First-principles data

PBEsol+DMFT predicts that Fe5 Ni1 (space group P4/mmm) (-1.5% axial strain in the [001] direction) (remark: not the ground state) has a calculated band gap of 0.00 eV.

DFT-HSE06 predicts that Cd2 Hg4 S1 Se2 Te3 (space group P1) has a calculated band gap of 0.43 eV.

PET-OMat-S+D3(BJ) (machine-learned potential) predicts that chalcopyrite GaP$_{0.5}$As$_{0.5}$ has an energy of formation of -0.34 eV/atom.

DFT-PBEsol gives Ca2SiGeO6 (space group Fm-3m) a mean electron mass of 0.30 m_e.

DFT-PBEsol gives SrAl2O4 (space group Pnma) a volume of 10.1 Å³/atom. Measurements on SrAl2O4 (P21) find a volume of 13.71 Å³/atom (diffraction).

DFT-PBEsol predicts that As1 Cu1 Mg1 (space group P6$_{3}$mc) (remark: without LO-TO splitting) has a top optical phonon of 298 cm-1.

N12 gives MgCdS2 (space group R3m) a volume of 23.3 Å³/atom.

DFT-PBEsol predicts that Mg2 Mo1 Pt3 (space group P4/mmm) has a density of states within about 0.2 eV of the Fermi level of 0.418 states/eV per atom, a shear modulus (Hill average) of 93.67 GPa, a Young's modulus (Hill average) of 238.2 GPa, an elastic constant C11 of 352.2 GPa, an elastic constant C12 of 52.63 GPa and an elastic constant C13 of 127.5 GPa.

PET-OMat-S (machine-learned potential) predicts that Au3 V4 (space group P6/mmm) has a shear modulus (Hill average) of 64.40 GPa, a Young's modulus (Hill average) of 168.5 GPa, an elastic constant C11 of 233.5 GPa, an elastic constant C12 of 124.7 GPa, an elastic constant C13 of 87.40 GPa and an elastic constant C33 of 251.0 GPa.

DFT-HSE06 predicts that As2 La3 P1 (space group P$\bar{3}$m1) (remark: doubtful: the gap is so narrow that the bands may be crossed or inverted) has a calculated band gap of 0.02 eV.

rMS-RPBEl predicts that Ir1 Mg1 Pt1 Zn1 (space group F$\bar{4}$3m) has a calculated band gap of 0.00 eV.

optB86b-vdW gives Nb3 W1 (space group Pm$\bar{3}$n) ([001]–[110] shear strain: +3.38%) a density of states within about 0.2 eV of the Fermi level of 1.207 states/eV per atom, an energy relative to the unstrained cell of -0.181 meV/atom and a shear stress of 0.108 GPa.

DFT (LDA) gives F6 Lu1 Na1 Rb2 (space group I4/m) (remark: doubtful: it includes the strain energy of another functional's geometry) an energy of formation of -3.48 eV/atom.

MS2 predicts that Al1 Cs1 S1 Se1 (space group Ama2) (+1% axial strain in the [001] direction) has an energy relative to the unstrained cell of 0.007 meV/atom and a uniaxial stress, positive in tension of 0.107 GPa.

r2SCAN+D3(BJ)-ATM+SOC gives Au3 Bi2 H3 La3 Sb1 (space group R3) an energy of formation of -0.77 eV/atom.

MACE-MPA-0+D3(BJ) (machine-learned potential) gives CdZn4Se4Te (space group Imm2) (at 1 GPa) a volume of 24.6 Å³/atom.

DFT-r2SCAN gives GaAl2P3 (space group P3m1) a calculated band gap of 1.87 eV.

DFT-PBEsol predicts that iron monoboride (space group P$\bar{6}$m2) ((11$\bar{2}$0) plane strained biaxially by +1.5%) (remark: without LO-TO splitting) has a top optical phonon of 630 cm-1.

DFT-HSE06 predicts that As2 Ga3 P1 (space group P3m1) has a calculated smallest direct gap of 1.690 eV.

DFT-HSE06 gives La4Sc2O9 (space group P-3m1) (on the lattice of La4Y2O9) a calculated band gap of 4.60 eV.

PET-OMat-S (machine-learned potential) predicts that PtAl4 (space group R-3m) has a bulk modulus of 96 GPa.

PET-OMAD-S (machine-learned potential) gives Mo1 N4 Nb1 Ti2 (space group P$\bar{6}$m2) a volume of 9.9 Å³/atom.

r2SCANh predicts that Ca1 Sb1 Sr1 (space group I4/mmm) (at a pressure of 2 GPa) (remark: doubtful) has a calculated smallest direct gap of 0.711 eV.

DFT-PBEsol gives As2 Cu3 K1 Rb2 (space group R$\bar{3}$m) a bulk modulus of 25 GPa.

PET-OMat-S (machine-learned potential) gives Al2 Ta1 (space group Cmmm) a volume of 16.2 Å³/atom.

DFT-HSE06 predicts that Au1 Cu1 V6 (space group Pm$\bar{3}$) has a spin polarisation near the Fermi level of 45.44 % and a largest spin moment on one atom of 0.666 μB.

DFT-r2SCAN predicts that In1 La1 S2 (space group Amm2) has a volume of 23.9 Å³/atom.

DFT-HSE06 gives La2LuScO6 (space group P-6m2) a calculated band gap of 2.99 eV.

DFT-r2SCAN gives Cd3 S1 Se2 (space group P31m) a density of 5.275 g/cm³, a mean distance to the nearest neighbour of 2.592 Å, a lattice constant a of 7.413 Å, a lattice constant c of 6.976 Å and a mean distance from the Cd site to its 4 nearest neighbours of 2.620 Å.

MS-PBEl gives Mg2Cd5STe6 (space group R3m) (+2.4% biaxial strain in the (0001) plane) a calculated smallest direct gap of 0.805 eV.

DFT (LDA) predicts that Cu2ZnSnSeSTe2 (space group Cm) (remark: doubtful: it includes the strain energy of another functional's geometry) has an energy of formation of -0.27 eV/atom.

DFT-r2SCAN gives S4 Sr2 Th1 (space group Cmmm) a mean electron mass of 0.70 m_e.